HSE06 hybrid DFT run on wurtzite CdS [P63mc], -0.75% uniaxial strain along [1-100] finished: calculated smallest direct gap = 2.164 eV, energy relative to the unstrained cell = 0.243 meV/atom, uniaxial stress, positive in tension = -0.390 GPa; vs experiment: unstrained CdS (wurtzite, P63mc): band gap = 2.53 eV (300 K)
r2SCAN meta-GGA run on Mg2ZnSSe2 [P3m1] finished: density = 3.517 g/cm³, mean distance to the nearest neighbour = 2.467 Å, lattice constant a = 4.073 Å, lattice constant c = 19.98 Å, mean distance from the Mg site to its 4 nearest neighbours = 2.521 Å
DFT (PBEsol) run on BaPd₂Au₄ [I4/mmm, no. 139] finished: lowest optical phonon at the zone centre (negative if imaginary) = 47.91 cm⁻¹, resistivity from phonons at 300 K (in the basal plane) = 13.37 μΩ cm, resistivity from phonons at 300 K (along c) = 31.13 μΩ cm, electron-phonon coupling constant λ = 0.167, electrons' mean free path at 300 K = 17.36 nm
DFT (PBEsol) run on Cs₂Se₂O₅ [P1, no. 1] finished: mean electronic relative permittivity = 2.517, long-wavelength refractive index (mean over directions) = 1.586
DFT-LDA run on MgHg₃SeTe₃ [R3m, no. 160], ε_biax = +1.6% in the (0001) plane finished: lowest optical phonon at the zone centre (negative if imaginary) = 15.24 cm⁻¹
HSE06 hybrid DFT run on Hf₂NbC₃ [P3̄m1, no. 164] finished: density of states within about 0.2 eV of the Fermi level = 0.203 states/eV per atom
HSE06 hybrid DFT run on YCuBC [P4/nmm, no. 129] finished: lowest optical phonon at the zone centre (negative if imaginary) = 115.9 cm⁻¹
PET-OMAD-S (machine-learned potential) run on ordered InAs₀.₄Sb₀.₆ [R3m, no. 160] finished: formation energy = -0.10 eV/atom
TASK run on TiMnRhGe [F4̄3m, no. 216], ε_biax = +1.6% in the (001) plane finished: calculated band gap = 0.24 eV
SCAN run on W₂AlSi₃ [P4mm, no. 99] finished: density of states within about 0.2 eV of the Fermi level = 0.346 states/eV per atom
HSE06 hybrid DFT run on Ga₂AlN₃ [I4̄m2, no. 119], +1.6% uniaxial deformation along [110], cell otherwise fixed finished: calculated smallest direct gap = 3.605 eV; vs experiment: Ga2AlN3 (alloy, P63mc): band gap = 4.09 eV (film, photoluminescence peak)
AM05 run on RbKBaSnI₆ [R3, no. 146] finished: volume = 50.2 Å³/atom